Calculated properties

[LDA] FeNi (space group R-3m): net spin moment = 1.4 μ_B/atom; vs experiment: Fe0.5Ni0.5 (alloy, Fm-3m): saturation moment per atom 1.65 μB (magnetisation)
[revPBE] ZrVN2 (space group P4/mmm), at p = 2.5 GPa: net spin moment = 0.3 μ_B/atom
[r2SCAN+rVV10] Fe2CoNiB2 (space group Pma2): net spin moment = 1.0 μ_B/atom
[r2SCAN] monoclinic NaNiO2, (001) biaxial strain, ε = -2.4%: net spin moment = 0.2 μ_B/atom
[PBEsol] Fe2MnNi (space group P2/m) (remark: doubtful): net spin moment = 0.6 μ_B/atom
[PBE] YFe2ZnP3 (space group Cmcm): net spin moment = 0.0 μ_B/atom
[LDA] Zr2VN3 (space group P-3m1), same cell size and shape as Zr2NbN3: net spin moment = 0.0 μ_B/atom
[PBE] ordered MnS0.5Te0.5 (space group Pm), uniaxial strain ∥ [100]: -0.75%: net spin moment = 0.0 μ_B/atom
[PBEsol] Fe14CoNi (space group Cmmm), (001) biaxial strain, ε = +1%: net spin moment = 2.2 μ_B/atom
[r2SCAN] CrNi3 (space group R-3m), (0001) biaxial strain, ε = -3.6%: net spin moment = 0.4 μ_B/atom
[PBEsol] IrCo (space group C2/m): net spin moment = 0.8 μ_B/atom
[PBE] Pb2FeTaO6 (space group Pmm2), (010) biaxial strain, ε = +2% (remark: not the ground state): net spin moment = 0.5 μ_B/atom
[PBEsol] shandite Co3Sn2S2, ferromagnetic (0001) planes stacked antiferromagnetically: net spin moment = 0.0 μ_B/atom; vs experiment: Co3Sn2S2 (shandite, R-3m): saturation moment per atom 0.12 μB (single crystal, 5 K, VSM hysteresis loop with fit)
[r2SCAN] KLaCr2O6 (space group P4/mmm), at p = 8 GPa: net spin moment = 0.4 μ_B/atom
[LDA] FePtB2 (space group Amm2): net spin moment = 0.0 μ_B/atom
[PBE] V3CrO8 (space group C2/m), (100) biaxial strain, ε = +1.5%: net spin moment = 0.4 μ_B/atom
[PBE+U] Na3Ag2CoO4 (space group Pmn2_1): net spin moment = 0.0 μ_B/atom
[PBE+U] GdMnGe2 (space group Immm): net spin moment = 1.2 μ_B/atom
[LDA] CdMnS2 (space group C2/m), +3% biaxial strain in the (001) plane, other dimensions held: net spin moment = 0.0 μ_B/atom
[r2SCAN] Na2Tl2Fe2O7 (space group P-3m1): net spin moment = 0.5 μ_B/atom
[LDA] Hf2VSnSe8 (space group P-3m1): net spin moment = 0.1 μ_B/atom
[LDA] CrPSe4, ultrathin sheet: net spin moment = 0.5 μ_B/atom
[PBE] Co4Al3Si (space group R3), (0001) biaxial strain, ε = +1.6%: net spin moment = 0.2 μ_B/atom
[LDA] Fe2Pt3Pd3 (space group P4mm), (001) biaxial strain, ε = -2.25%: net spin moment = 1.0 μ_B/atom